Computed values

Ga₃InMg₂O₈ in R-3m, no. 166
functional: SevenNet-l3i5 (machine-learned potential)
c44: 58.09 GPa
Poisson's ratio from the Hill-averaged bulk and shear moduli: 0.309
longitudinal sound speed in the polycrystalline material: 6.771 km/s
transverse sound velocity vt of the polycrystalline aggregate: 3.557 km/s
Debye temperature derived from elastic moduli: 526.1 K

Ga2PAs in C2/m, (100) surface, 13.1 Å film
functional: HSE06@PBE
theoretical band gap: 0.71 eV
lab value: bulk Ga2PAs (alloy, F-43m): band gap 2.0 eV (300 K)

TiSi₄C₅ in R3m, no. 160, substitutional B impurity at the C site (site 2 of 5), 1 in every 20 substituted
functional: DFT (LDA)
remark: doubtful: it includes the strain energy of another functional's geometry
substitution energy E_sub: 1.93 eV

Hf₄CN₂ in I-4m2, no. 119, substitutional Sn impurity at the Hf site (4-fold site), 1 in every 20 substituted
functional: DFT (LDA)
remark: doubtful: it includes the strain energy of another functional's geometry
substitution energy E_sub: 3.90 eV

(110) L10 ZnPt surface, 12.2 Å thick film
functional: DFT (LDA)
workfunction: 4.81 eV

Na₄KCl₅ in C2/m, no. 12
functional: PBE0@PBE
theoretical max. energy gap near EF: 7.180 eV
theoretical HOMO-LUMO energy gap ΔEHL: 7.180 eV

Ta₃TiC₃ in R3m, no. 160, substitutional Zr impurity at the Ta site (site 1 of 3), 1 in every 12 substituted
functional: DFT (LDA)
N(E) within ~0.4 eV of EF: 0.402 states/eV per atom

(100) BiZnK surface in P4/nmm, no. 129, 7.1 Å thick film
functional: rSCAN
remark: doubtful: it includes the strain energy of another functional's geometry
surface formation energy: 0.27 J/m^2

(110) CsCl-type AuCs surface in Pm-3m, no. 221, 9.3 Å thick film
functional: DFT-PBE
surface formation energy: 0.13 J/m^2

Sc₂InN₃ in P-3m1, no. 164
functional: PET-OMAD-S (machine-learned potential)
atomic volume: 11.6 Å³/atom

InGaAlP3 in P3m1
functional: DFT-PBE
atomic volume: 22.6 Å³/atom

Cd₅S₃Se₂ in R3m, no. 160, substitutional Sb impurity at the Se site (site 1 of 2), dopant: Sb, 12.5%
functional: DFT (LDA)
remark: doubtful: the moment doesn't fit the electron count, so bands are partly filled on this k-mesh
total spin magnetic moment of the cell: 0.595 μ_B
max. atomic spin moment ms: 0.130 μ_B

(11-20) Ta₂CS surface in R-3m, no. 166, 11.3 Å thick film
functional: DFT-PBEsol
avg. NN distance rNN: 2.243 Å
extent of the slab's atomic coordinates along the surface normal: 9.931 Å
shortest interatomic distance: 2.082 Å

(100) Au surface in I4/mmm, no. 139, 8.5 Å thick film
functional: DFT (LDA)
avg. NN distance rNN: 2.774 Å
extent of the slab's atomic coordinates along the surface normal: 6.708 Å
shortest interatomic distance: 2.764 Å

MgSiO₃ in R3c, no. 161
functional: DFT-PBEsol
remark: doubtful: it includes the strain energy of another functional's geometry
formation enthalpy: -2.62 eV atom⁻¹
lab value: MgSiO3 (enstatite, Pbca): formation enthalpy -1548.9 kJ/mol (298 K)

Sr2CuAsO6 in Fm-3m, In substituting for As, 1 in 4
functional: DFT-PBEsol
remark: doubtful
N(E) within ~0.4 eV of EF: 0.528 states/eV per atom

WNb₃Te₆S₂, isolated sheet
functional: DFT-r2SCAN
theoretical band gap: 0.00 eV

(11-20) Zn₅S₃Se₂ surface in R3m, no. 160, 7.7 Å thick film
functional: DFT (LDA)
remark: doubtful: it includes the strain energy of another functional's geometry
surface formation energy: 0.54 J/m^2

GaInPAs in P3m1, no. 156, substitutional Ge impurity at the In site, 1 in every 9 substituted
functional: DFT-PBEsol
cell parameter a: 4.071 Å
c: 6.661 Å
average of the 4 shortest interatomic distances from the doping site: 2.423 Å
change in average atomic volume: -0.458 %

Si₅C₄Ge in Cm, no. 8, substitutional P impurity at the Si site (site 3 of 5), 1 in every 15 substituted
functional: PET-OMat-S (machine-learned potential)
substitution energy E_sub: 1.49 eV

ZnSiN₂ in P3m1, no. 156, neutral Si vacancy, 36-atom supercell, elemental reference states
functional: DFT (LDA)
remark: doubtful: it includes the strain energy of another functional's geometry
ΔEf: 4.32 eV

rhombohedral In₂ZnS₄, substitutional Sb impurity at the S site (next to 3 In), dopant: Sb, 6.25%
functional: DFT (LDA)
remark: doubtful: the moment doesn't fit the electron count, so bands are partly filled on this k-mesh
total spin magnetic moment of the cell: 0.554 μ_B
max. atomic spin moment ms: 0.161 μ_B

(001) SrCsBr₃ surface in Pnma, no. 62, 8.1 Å thick film
functional: rSCAN
remark: doubtful: it includes the strain energy of another functional's geometry
surface formation energy: 0.22 J/m^2

FeCo, (010) thin film, ~10 Å thick ({110} of the parent cubic lattice), outermost Fe replaced by Ti
functional: DFT-PBE
net magnetization: 1.33 μ_B/atom